Calculations on Ga3Co4Mg (P4/mmm) with MACE-MPA-0 (machine-learned potential) yield a volume of 12 Å^3/atom.
With DFT (PBEsol), we obtain for Mo2IrCu2Pt3 (Pmm2) a volume of 14 Å^3/atom.
As measured, unstrained V (Im-3m) has a volume of 13.82 Å³/atom (diffraction). With MACE-MPA-0 (machine-learned potential), we obtain for V (Im-3m) (+1.5% uniaxial strain along [111]) a volume of 13 Å^3/atom.
When unstrained LiCrO2 (R-3m) is measured, the volume is 8.76 Å³/atom (diffraction). With rigid-ion Morse (force field), we obtain for layered LiCrO2 (R-3m) (-1.6% uniaxial strain along [0001]) (remark: not the ground state) a volume of 9 Å^3/atom.
Calculations on Pt2ZrVS8 (P3m1) (at 0.5 GPa) with rev-vdW-DF2 yield a volume of 19 Å^3/atom.
Calculations on AlIn5Sb6 (P3m1) with r2SCAN meta-GGA yield a volume of 34 Å^3/atom.
Calculations on CuAuBa2As2 (P-6m2) (at 6 GPa) with SevenNet-l3i5 (machine-learned potential) yield a volume of 25 Å^3/atom.
Calculations on Au3Zr (Pmmn) (biaxially strained by -3% in the (010) plane) with MACE-MPA-0 (machine-learned potential) yield a volume of 19 Å^3/atom.
With DFT (PBEsol), we obtain for Ru2MoNb3 (P4/mmm) (biaxially strained by +2% in the (001) plane) a volume of 16 Å^3/atom.
Measurements on unstrained PdTe2 (P-3m1) find a volume of 23.90 Å³/atom (113 K, diffraction). Calculations on 1T-PdTe2 (biaxially strained by +3% in the (10-10) plane) with PET-OMat-S (machine-learned potential) yield a volume of 26 Å^3/atom.
Calculations on NiCoRu4Ta2 (P4/mmm) (ε_[001] = -2%, uniaxial) with mBEEF yield a volume of 13 Å^3/atom.
With DFT (PBEsol), we obtain for Ge6SSe4Te (Cm) (at 4.5 GPa) a volume of 20 Å^3/atom.
As measured, CdS (F-43m) has a volume of 24.81 Å³/atom (diffraction). Calculations on CdS (P3m1) with DFT (PBEsol) yield a volume of 25 Å^3/atom.
With BEEF-vdW, we obtain for TaLaMgBaO6 (F-43m) a volume of 13 Å^3/atom.
Calculations on AgCdHgBSe4 (I-4) (+1% uniaxial strain along [100]) with r2SCAN meta-GGA yield a volume of 24 Å^3/atom.
Calculations on SnGe (P63mc) with GFN1-xTB (tight binding) yield a volume of 28 Å^3/atom.
With DFT (PBEsol), we obtain for Ag2Li2RhO4 (C2/m) a volume of 11 Å^3/atom.
With HSEsol, we obtain for Al3RhHg2 (R-3m) (at 10 GPa) a volume of 16 Å^3/atom.
Calculations on Mg2SiGeO6 (P1) with rigid-ion Morse (force field) (remark: doubtful: it relaxed to a cell whose proportions differ from the given one's by over 8%) yield a volume of 10 Å^3/atom.
Calculations on NiPt2Fe3 (P3m1) with r2SCAN meta-GGA yield a volume of 13 Å^3/atom.
Calculations on SrAs2Se3S (P1) (P1 site ordering, fraction of unlike pairs = 54%) with PET-MAD-S 1.6 (machine-learned potential) yield a volume of 29 Å^3/atom.
Calculations on GeHfO3 (Pm-3m) (at 12 GPa) with DFT (PBEsol) yield a volume of 13 Å^3/atom.
Calculations on CGe11Si2 (R3m) with r2SCAN meta-GGA yield a volume of 21 Å^3/atom.
Calculations on InScLa2O6 (P21/c) (at 9 GPa) with PET-OMAD-S (machine-learned potential) yield a volume of 13 Å^3/atom.